Simulation summary

ScPbPI2 [P-6m2]; r2SCAN+rVV10; effective mass of electrons 0.89 m0
rhombohedral rubidium germanium triiodide, (10-10) plane strained biaxially by -1.5%; vdW-DF-cx; volume per atom 40.3 Å³/atom; vs measured: unstrained RbGeI3 (Pm-3m): volume 43.07 Å³/atom (diffraction)
Cd3In [R-3m]; DFT (LDA); near-Fermi-level density of states (DOS, window half-width ≈ 0.2 eV) 0.373 states/eV per atom; mean Fermi speed 10.01 10⁵ m/s
SnZn2GeO6 [R3], (0001) plane strained biaxially by +2.4%; HSE06@PBE; computed E_gap 3.57 eV